Simulation summary

crystal & symmetry & system & expt. & functional & remark & result \\
\hline
Hf3 S4 Se4 V1 & Pm & 2D sheet, 1-layer & - & r2SCAN meta-GGA & - & work function φ 5.98 eV \\
Y3Pd2 & R-3 & Sc substituting for Y (10-fold site), 1 in 18 & - & HSE06 hybrid DFT & - & substitution energy 0.06 eV \\
Co1 Pt8 & I4/mmm & - & - & EAM (force field) & - & volume per atom 14.6 A^3/atom \\
Fe1 Rb1 Se2 & C2/c & - & ordered moment = 2.66 μB (powder, for Fe, neutron diffraction) & r²SCAN0 & - & calculated width of the largest electronic gap close to E$_{F}$ 3.162 eV; calculated HOMO-LUMO energy gap ΔE$_{HL}$ 3.162 eV; max. atomic spin moment m$_{s}$ 3.829 μB \\
Cd1 Ge2 Y2 & P4/mbm & Sn-on-Ge substitution, 1 out of 12 & - & r2SCAN meta-GGA & - & D(E) averaged from about 0.4 eV below to about 0.4 eV above E$_{F}$ 0.278 states/eV per atom \\
Ba1 Ge2 Pd1(11-20) & R-3m & 6.4 Å thick layer & - & HSE06 hybrid DFT & - & work function φ 3.30 eV \\
F6 Pd1 Tl2 & Fm-3m & Ge-on-Tl substitution, 1 out of 8 & - & r2SCAN meta-GGA & - & total magnetic moment per cell 1 μB; max. atomic spin moment m$_{s}$ 0.628 μB \\
Al1 La1 Pd4 & Cmmm & Hf-on-La substitution, 1 out of 6 & - & DFT (PBEsol) & - & substitution energy 1.71 eV \\
Cu4 Nb1 Pd1 & F-43m & neutral Nb vacancy, simulation box of 24 atoms & - & HSE06 hybrid DFT & - & D(E) averaged from about 0.4 eV below to about 0.4 eV above E$_{F}$ 0.316 states/eV per atom \\
Ga1 N1 O1 Zn1 & Pmc2$_{1}$ & - & - & HLE17 & - & calculated energy band gap 2.11 eV \\
Ti3Ru2Cu & P4/mmm & - & - & PET-OMAD-S (machine-learned potential) & - & single-crystal elastic constant C44 75.80 GPa; ν$_{VRH}$ 0.307; speed of sound (longitudinal, polycrystalline) 5.835 km/s; transverse acoustic velocity v$_{T}$ in polycrystalline form 3.077 km/s; elastic Debye temperature θ$_{D}$ 423.9 K \\
C1 Ge5 Si2 & Cmm2 & B-on-C substitution, 1 out of 4 & - & r2SCAN meta-GGA & - & unit cell dimension a 7.514 angstrom; unit-cell parameter b 7.574 angstrom; c-axis length 5.342 angstrom; mean dopant-site bond length (CN = 4) 2.134 angstrom; relative change in volume per atom 0.848 % \\
Al5 Mo1 Ru6 & Immm & Ag-on-Ru substitution (next to 7 Al and 1 Mo), 1 out of 12 & - & DFT (PBEsol) & doubtful: it relaxed to a cell whose proportions differ from the given one's by over 8% & D(E) averaged from about 0.4 eV below to about 0.4 eV above E$_{F}$ 0.384 states/eV per atom \\
As4 Ca1 Mg5 & P-3m1 & In-on-Mg substitution (site 1 of 3), 1 out of 35 & - & BEEF-vdW & doubtful: it includes the strain energy of another functional's geometry & substitution energy 1.52 eV \\
Br5 I1 Zr2 & Amm2 & neutral I vacancy, 32 atoms per supercell, pure elements as reference & - & HSE06+D3(BJ) & doubtful: it includes the strain energy of another functional's geometry & formation energy 4.03 eV \\
Ir1 Mo3 & Pm-3n & Pd-on-Mo substitution, 1 out of 24 & - & r2SCAN meta-GGA & - & substitution energy 0.19 eV \\